First-principles data

Task: estimate the revTPSS result for CdSe [P6_3/mmc, hexagonal].
Answer: cell volume per atom 23 Å³ per atom
As measured, CdSe (P63mc) has a volume of 28.05 Å³/atom (diffraction).

Task: estimate the PBE result for AlB2-type HfB2 [P6/mmm, hexagonal].
Answer: cell volume per atom 10 Å³ per atom
Experiment gives it a volume of 9.90 Å³/atom (diffraction).

Q: What does PW91 give for YScAlN3 [P3m1, trigonal] (under biaxial strain of -2% in the (0001) plane)?
A: The cell volume per atom is 11 Å³ per atom.

Task: estimate the GFN1-xTB (tight binding) result for B3 AlP (under biaxial strain of +1.6% in the (110) plane).
Answer: cell volume per atom 22 Å³ per atom

Task: estimate the PET-OMat-S (machine-learned potential) result for ZnSiN2 [R-3m, rhombohedral] (under biaxial strain of +2% in the (11-20) plane).
Answer: cell volume per atom 9 Å³ per atom

Q: What does r2SCAN give for B1 ZrN (under biaxial strain of -2.25% in the (001) plane)?
A: The cell volume per atom is 12 Å³ per atom.
In experiments on unstrained ZrN (Fm-3m), the volume is 11.99 Å³/atom (diffraction).

Task: estimate the vdW-DF result for B2 CoAl.
Answer: cell volume per atom 12 Å³ per atom

Q: What does optB88-vdW give for graphite (C) [P6_3/mmc, hexagonal] (under biaxial strain of +2.4% in the (0001) plane)?
A: The cell volume per atom is 9 Å³ per atom.
When unstrained C (P63/mmc) is measured, the volume is 8.82 Å³/atom (diffraction).